DFT-HSE06 gives orthorhombic Ca$_2$GaGe (Amm2) (remark: doubtful: it includes the strain energy of another functional's geometry) an enthalpy of formation of -0.62 eV atom⁻¹. SevenNet-l3i5 (machine-learned potential) gives orthorhombic Mg$_3$Hf$_3$Ni$_5$Pd (Cmm2) an enthalpy of formation of -0.42 eV atom⁻¹. DFT-r2SCAN gives NaAcPb2S4 (I4/mmm) an enthalpy of formation of -1.42 eV atom⁻¹. vdW-DF-cx predicts that stibnite-type Bi$_2$S$_3$ (remark: doubtful: it includes the strain energy of another functional's geometry) has an enthalpy of formation of -0.50 eV atom⁻¹. As measured, it has a formation enthalpy of -143.1 kJ/mol (298 K, tabulated standard enthalpy of formation). DFT-r2SCAN predicts that hexagonal AgYZn$_4$ (P6/mmm) has an enthalpy of formation of -0.27 eV atom⁻¹. PET-OMAD-S (machine-learned potential) predicts that tetragonal CsIn$_4$I$_5$ (I4/m) has an enthalpy of formation of -0.73 eV atom⁻¹. DFT-r2SCAN predicts that monoclinic ordered Cd$_{0.25}$Hg$_{0.25}$Zn$_{0.5}$Te$_{0.75}$Se$_{0.25}$ (Cm) has an enthalpy of formation of -0.49 eV atom⁻¹. SCAN+rVV10 predicts that Fe6Co4NiPd (C2/m) (remark: doubtful: it includes the strain energy of another functional's geometry) has an enthalpy of formation of -0.13 eV atom⁻¹. DFT-r2SCAN gives AgSnGaF6 (P312) an enthalpy of formation of -2.30 eV atom⁻¹. DFT-PBEsol predicts that Hf2TiN2 (R3m) has an enthalpy of formation of -1.43 eV atom⁻¹. DFT-HSE06 gives rhombohedral BaCaBiAsO$_6$ (R3) an enthalpy of formation of -1.96 eV atom⁻¹. DFT-HSE06 gives monoclinic Ag$_2$CdGeSe$_2$Te$_2$ (C2) an enthalpy of formation of -0.33 eV atom⁻¹. DFT-PBEsol predicts that orthorhombic Hf$_3$Ti$_3$Mo$_2$WCu$_3$ (Imm2) has an enthalpy of formation of -0.06 eV atom⁻¹. r2SCAN+D3(BJ) gives MgAu2S4 (I41/a) (remark: doubtful: it includes the strain energy of another functional's geometry) an enthalpy of formation of -0.57 eV atom⁻¹. DFT-PBEsol predicts that rhombohedral BaMoF$_6$ (R-3) has an enthalpy of formation of -2.99 eV atom⁻¹. DFT-HSE06 gives orthorhombic ZnGeO$_3$ (Amm2) (remark: doubtful: it includes the strain energy of another functional's geometry) an enthalpy of formation of -1.65 eV atom⁻¹.